V$_9$Fe$_{10}$O$_{30}$ (P1, No. 1)
functional: r2SCAN+U
V/N: 10.2 A^3/atom

NiCoSnS4 (P4122)
functional: r2SCAN+rVV10
V/N: 18.3 A^3/atom

SnBiBaF$_7$ (P$\bar{1}$, No. 2)
functional: r2SCAN+rVV10
V/N: 15.6 A^3/atom

Mg$_3$SbP (P6$_3$cm, No. 185)
functional: r2SCAN+rVV10
V/N: 25.2 A^3/atom

Hf$_3$P$_4$ (C2/m, No. 12)
functional: r2SCAN+rVV10
V/N: 18.1 A^3/atom

InGe$_2$ (C2/m, No. 12)
functional: r2SCAN meta-GGA
V/N: 25.4 A^3/atom

Sn$_2$Ge (C2/m, No. 12)
functional: r2SCAN meta-GGA
V/N: 30.9 A^3/atom

Al3BO6 (Pnma)
functional: r2SCAN meta-GGA
V/N: 8.3 A^3/atom

Sn$_4$Tl$_2$Cs$_3$ (Immm, No. 71)
functional: r2SCAN meta-GGA
V/N: 43.2 A^3/atom

V2SiSe5 (C2/m)
functional: r2SCAN+rVV10
V/N: 21.9 A^3/atom

VTi$_2$ScMg$_2$N$_6$ (P3m1, No. 156)
functional: DFT (PBEsol)
V/N: 9.6 A^3/atom

Mn$_5$O$_8$ (C2/m, No. 12)
functional: HSE06 hybrid DFT
V/N: 10.4 A^3/atom
experiment: volume 10.42 Å³/atom (diffraction)

CoNbGe (P4/nmm, No. 129)
functional: DFT (PBEsol)
V/N: 13.9 A^3/atom

zinc-blende AgBr
functional: r2SCAN meta-GGA
V/N: 30.5 A^3/atom
experiment: AgBr (Fm-3m): volume 24.04 Å³/atom (diffraction)

CoAgCsF$_6$ (P$\bar{1}$, No. 2)
functional: r2SCAN+U
V/N: 16.2 A^3/atom

CuAgY$_2$O$_4$ (P$\bar{6}$m2, No. 187)
functional: r2SCAN meta-GGA
V/N: 15.9 A^3/atom

PtLaSb (F$\bar{4}$3m, No. 216)
functional: r2SCAN meta-GGA
V/N: 26.6 A^3/atom

C14 Be$_2$Fe (P6$_3$/mmc, No. 194)
functional: r2SCAN meta-GGA
V/N: 8.6 A^3/atom
experiment: volume 8.84 Å³/atom (diffraction)

MnLa$_2$BaO$_6$ (C2/m, No. 12)
functional: r2SCAN+U
V/N: 16.2 A^3/atom

TiSi2N4 (C2/m)
functional: r2SCAN meta-GGA
V/N: 11.7 A^3/atom

TiAl$_6$Li$_3$Cs$_5$F$_{30}$ (Cm, No. 8)
functional: r2SCAN meta-GGA
V/N: 15.4 A^3/atom

GeSiN$_2$S (Cc, No. 9)
functional: r2SCAN+rVV10
V/N: 14.6 A^3/atom

MgCu$_2$SiTeSe$_3$ (Cm, No. 8)
functional: r2SCAN meta-GGA
V/N: 23.3 A^3/atom

MnRe$_2$B$_2$ (P$\bar{3}$m1, No. 164)
functional: r2SCAN meta-GGA
V/N: 11.3 A^3/atom